Computed values

We ran r2SCAN on GaSnAsO6 (P-31c) and found that its energy above hull is 31 meV/atom, its cohesive energy is 4.58 eV/atom, its density is 6.51 g/cm³ and its formation energy with spin-orbit coupling is -1.688 eV/atom.
When Ta5Ni4As4 (I4/m) is calculated with r2SCAN, the unscreened plasma energy of free electrons is 2.41 eV, the least unscreened plasma energy over polarisations is 2.34 eV, the lowest plasmon is 21.94 eV, the sunlight absorbed by an opaque piece is 45 %, the daylight through a 10 nm film is 22 % and the width of hyperbolic range is 0.00 eV.
We ran r2SCAN on Sc5TiRh6 (Cmmm) and found that its elastic constant (C44) is 57.7 GPa, its elastic constant (C55) is 58.1 GPa and its elastic constant (C66) is 40.4 GPa.
When SrCeAgSe3 (Cmcm) is calculated with r2SCAN+rVV10, the energy above hull is 5 meV/atom, the cohesive energy is 4.68 eV/atom and the density is 5.92 g/cm³.
When TaPd8Au2 (C2/m) is calculated with r2SCAN, the interband ε2 (0.5 eV) is 83, the interband ε2 (0.75 eV) is 66, the interband ε2 (1 eV) is 61, the interband ε2 (1.25 eV) is 56, the interband ε2 (1.5 eV) is 44 and the interband ε2 (2 eV) is 28.
When CdTe (P63/m) is calculated with r2SCAN+rVV10, the volume is 42 Å³ per atom. As measured, CdTe (F-43m) has a volume of 34.01 Å³/atom (diffraction).
We ran r2SCAN on Sr2AuSn3 (Fmmm) and found that its reflectance (450 nm) is 45 %, its reflectance (550 nm) is 48 %, its reflectance (633 nm) is 49 % and its reflectance (650 nm) is 49 %.
We ran r2SCAN on Lu2OsB6 (Pbam) and found that its bulk modulus is 229 GPa.
We ran r2SCAN on Sc4AuCBi (Cmcm) and found that its states at the Fermi level per eV per atom of its element (Sc 3d) is 0.64, its states at the Fermi level per eV per atom of its element (Au 5d) is 0.062, its states at the Fermi level per eV per atom of its element (C 2p) is 0.043, its states at the Fermi level per eV per atom of its element (Bi 6s) is 0.002 and its states at the Fermi level per eV per atom of its element (Bi 6p) is 0.059.
We ran r2SCAN+rVV10 shifted to the HSE06 gap on TbYNBr3 (C2/m) and found that its refractive index at 589 nm (at 22° from a) is 2.11, its refractive index at 589 nm (along b) is 2.14 and its refractive index at 589 nm (at 54° from c) is 2.18.
When LiEuP3O9 (P-1) is calculated with r2SCAN, the volume is 12 Å³ per atom.
When Bi2WO6 (P42/mnm) is calculated with r2SCAN, the mean Bader basin volume (Bi) is 18.0 Å³, the mean Bader basin volume (W) is 8.9 Å³ and the mean Bader basin volume (O) is 14.4 Å³.